crystal; space group; case; theory; remark; result; experimental value
monoclinic ordered Sc₀.₅Al₀.₅N; C2/m, No. 12; -; PBEsol; -; calculated band gap 0.6 eV; -
orthorhombic TiSi; Cmmm, No. 65; -; PBEsol; -; "lattice constant a 3.631 Å; b-axis length 4.101 Å; cell length c 3.787 Å; density ρ 4.474 g cm⁻³; average distance from each atom to its closest neighbor 2.623 Å; minimum first-shell distance around Ti 2.623 Å"; TiSi (orthorhombic, Pnma): density 4.32 g/cm³ (theoretical density)
Ge2S3Se; -; sheet; PBEsol; doubtful; conduction band minimum below the vacuum level 5.7 eV; -
rhombohedral GaAlO₃; R32, No. 155; biaxially strained by -3.6% in the (101̄0) plane, cell otherwise fixed; PBE; -; calculated band gap 4.5 eV; GaAlO3 (alloy, R-3c): band gap 6.45 eV (film, XPS energy-loss onset)
monoclinic K₄AgAuP₂; Cm, No. 8; -; optB88-vdW; doubtful: it includes the strain energy of another functional's geometry; ΔE_f -0.5 eV/atom; -
SnGeSi2O8; P1; +0.5% biaxial strain in the (001) plane; LDA; -; cell volume per atom 14 Å³ per atom; -
AlSb; -; -; r²SCAN; -; cell volume per atom 29 Å³ per atom; volume 28.86 Å³/atom (diffraction)
tetragonal Ca₃AsBiO₇; I4mm, No. 107; cell parameters taken from Ca₃AsTaO₇; PBE+D3(BJ); -; DOS near E_F (about ±0.4 eV) 0.124 states/eV per atom; -
θ-CuGa₂; -; +1.5% strain applied along the [110] axis; PBE; -; cell volume per atom 16 Å³ per atom; unstrained CuGa2 (P4/mmm): volume 15.59 Å³/atom (diffraction)
tetragonal CaZnO₂; P4̄m2, No. 115; -; PBE; -; "elastic stiffness c13 88.38 GPa; elastic stiffness c33 89.81 GPa; elastic stiffness c44 36.32 GPa; ν_VRH 0.374; speed of sound (longitudinal, polycrystalline) 5.831 km/s; isotropic aggregate V_S 2.618 km/s"; -
monoclinic S₂SiO₆; P2₁/c, No. 14; cell parameters taken from Se₂SiO₆; LDA; -; m_h* (harmonic average over directions) 2.610 m_0; -
tetragonal MoFe; P4/mmm, No. 123; -; LDA; -; "DOS near E_F (about ±0.2 eV) 0.940 states/eV per atom; spin polarization near E_F 1.65 %; largest on-site spin moment 2.473 Bohr magnetons"; -
cubic Li₂IrIn; F4̄3m, No. 216; under 5 GPa; LDA; -; cell volume per atom 14 Å³ per atom; Li2IrIn (Fm-3m) at ambient pressure: volume 17.01 Å³/atom (diffraction)
orthorhombic Ru₅Pt₃; Pmm2, No. 25; -2% strain applied along the [100] axis; PET-OMAD-S (machine-learned potential); -; "E_strain 7.406 meV atom⁻¹; uniaxial stress σ (positive in tension) -8.837 GPa"; -
Ba2VRuO6; P4/mmm; +2.4% shear strain between [100] and [001]; r²SCAN; doubtful; magnetization M 0.2 Bohr magnetons per atom; -
rhombohedral PbNb₂O₆; R3, No. 146; -; PBEsol; -; m_h* (harmonic average over directions) 2.236 m_0; -